Calculated properties

- trigonal Cr5Te8 in P-3m1, #164, external pressure of 0.5 GPa: GGA-PBE density of states N(E) averaged over approximately EF ± 0.4 eV 0.438 states/eV per atom, DOS spin polarization near EF 64.61 %, largest local magnetic moment (spin contribution) 3.054 μB
- trigonal Nb3Mn8Al in P3m1, #156: GGA-PBE density of states N(E) averaged over approximately EF ± 0.4 eV 1.254 states/eV per atom, DOS spin polarization near EF 1.48 %, largest local magnetic moment (spin contribution) 0.995 μB
- rhombohedral Hf3Si3N8 in R-3m, #166: GGA-PBE density of states N(E) averaged over approximately EF ± 0.4 eV 0.049 states/eV per atom
- tetragonal In2TaNb3Ge4Sb2 in I4mm, #107: GGA-PBEsol density of states N(E) averaged over approximately EF ± 0.4 eV 0.532 states/eV per atom
- orthorhombic MnFe2Pt4Ni5 in Pmm2, #25, +1% (100) biaxial strain: LDA density of states N(E) averaged over approximately EF ± 0.4 eV 1.013 states/eV per atom, DOS spin polarization near EF -23.12 %, largest local magnetic moment (spin contribution) 3.178 μB, strain energy per atom 2.128 meV per atom, average in-plane normal stress (+ tensile, − compressive) 2.716 GPa
- A-site-ordered perovskite CaCu3Ru4O12: LDA+U density of states N(E) averaged over approximately EF ± 0.4 eV 0.786 states/eV per atom, DOS spin polarization near EF 14.87 %, largest local magnetic moment (spin contribution) 0.305 μB
- monoclinic Au5Cu3Sn8 in P2/m, #10: GGA-PBEsol density of states N(E) averaged over approximately EF ± 0.4 eV 0.349 states/eV per atom
- monoclinic NaVO2 in C2/m, #12, +2.4% (100) biaxial strain: WC density of states N(E) averaged over approximately EF ± 0.4 eV 0.590 states/eV per atom, largest local magnetic moment (spin contribution) 1.229 μB; vs experiment: unstrained NaVO2 (C2/m): ordered moment = 0.98 μB (powder, for V)
- orthorhombic Co2Ni3Si10 in Immm, #71: GGA-PBEsol (remark: doubtful: the average over energy may be far from the value at the Fermi level itself, and can even change the other way) density of states N(E) averaged over approximately EF ± 0.4 eV 0.169 states/eV per atom
- monoclinic TiNb5W2C4 in Pm, #6, +1.6% [001] uniaxial strain: rSCAN density of states N(E) averaged over approximately EF ± 0.4 eV 0.383 states/eV per atom
- Nb4C3Si MAX phase, -3% [0001] uniaxial strain: r2SCAN+rVV10 (remark: doubtful) density of states N(E) averaged over approximately EF ± 0.4 eV 0.330 states/eV per atom
- trigonal B2NP in P3m1, #156: LAK density of states N(E) averaged over approximately EF ± 0.4 eV 0.218 states/eV per atom
- monoclinic Pt5Ni3Ge2Si6 in Pm, #6, +0.75% [100] uniaxial strain: vdW-DF density of states N(E) averaged over approximately EF ± 0.4 eV 0.302 states/eV per atom
- Pt2Si in Pnma, on the lattice of Ni2Si: r2SCAN+rVV10 density of states N(E) averaged over approximately EF ± 0.4 eV 0.255 states/eV per atom
- TiNbO4 in Pmn21: r²SCAN (remark: doubtful) density of states N(E) averaged over approximately EF ± 0.4 eV 0.411 states/eV per atom
- Ti3Mo3Co7 in R3m, -1.5% biaxial strain in the (11-20) plane: GGA-PBE density of states N(E) averaged over approximately EF ± 0.4 eV 1.169 states/eV per atom
- tetragonal Ni9Ga3C in P4/mmm, #123, (001) plane strained biaxially by +1.5%, remaining dimensions unchanged: GGA-PBE (remark: doubtful: the average over energy may be far from the value at the Fermi level itself, and can even change the other way) density of states N(E) averaged over approximately EF ± 0.4 eV 0.716 states/eV per atom
- trigonal Hf2TiNb3N6 in P3m1, #156, +1.5% [11-20] uniaxial strain: LDA density of states N(E) averaged over approximately EF ± 0.4 eV 0.405 states/eV per atom, strain energy per atom 2.418 meV per atom, tension-positive uniaxial stress 5.210 GPa
- orthorhombic PdGe2 in Cmce, #64: LDA density of states N(E) averaged over approximately EF ± 0.4 eV 0.348 states/eV per atom
- tetragonal Fe2CoCu in I4/mmm, #139: BLYP density of states N(E) averaged over approximately EF ± 0.4 eV 0.764 states/eV per atom, DOS spin polarization near EF -37.31 %, largest local magnetic moment (spin contribution) 2.621 μB
- hexagonal CoPt in P63/mmc, #194, NSP calculation: GGA-PBEsol density of states N(E) averaged over approximately EF ± 0.4 eV 2.266 states/eV per atom
- monoclinic Nb3W3Co6Pt in Cm, #8: LDA density of states N(E) averaged over approximately EF ± 0.4 eV 1.060 states/eV per atom
- trigonal CrZrHfN3 in P3m1, #156: GGA-PBEsol density of states N(E) averaged over approximately EF ± 0.4 eV 0.287 states/eV per atom, largest local magnetic moment (spin contribution) 1.832 μB
- trigonal Nb4SSe7 in P3m1, #156, (0001) plane strained biaxially by -3%, remaining dimensions unchanged: LDA density of states N(E) averaged over approximately EF ± 0.4 eV 0.672 states/eV per atom
- tetragonal Fe2MnNi in P4/mmm, #123: GGA-PBEsol (remark: doubtful) density of states N(E) averaged over approximately EF ± 0.4 eV 1.054 states/eV per atom, DOS spin polarization near EF -17.81 %, largest local magnetic moment (spin contribution) 2.532 μB
- hexagonal Ag2V3S6Te in P-62m, #189, +1.2% [1-100] uniaxial strain: vdW-DF density of states N(E) averaged over approximately EF ± 0.4 eV 0.470 states/eV per atom
- monoclinic In7GaNSb7 in Cm, #8: r²SCAN density of states N(E) averaged over approximately EF ± 0.4 eV 0.141 states/eV per atom
- tetragonal Pd2NI in P42, #77: optB88-vdW density of states N(E) averaged over approximately EF ± 0.4 eV 0.701 states/eV per atom
- monoclinic ZrHf5N6 in C2/m, #12: AM05 density of states N(E) averaged over approximately EF ± 0.4 eV 0.277 states/eV per atom
- monoclinic Ta2NbBiO10 in Pm, #6: GGA-PBE (remark: doubtful) density of states N(E) averaged over approximately EF ± 0.4 eV 0.143 states/eV per atom
- tetragonal MnNiBr4 in P4/nbm, #125: vdW-DF2 density of states N(E) averaged over approximately EF ± 0.4 eV 0.552 states/eV per atom, DOS spin polarization near EF 96.03 %, largest local magnetic moment (spin contribution) 4.558 μB
- trigonal ZrV5CN5 in P3m1, #156, +2% (0001) biaxial strain: revTPSS density of states N(E) averaged over approximately EF ± 0.4 eV 0.469 states/eV per atom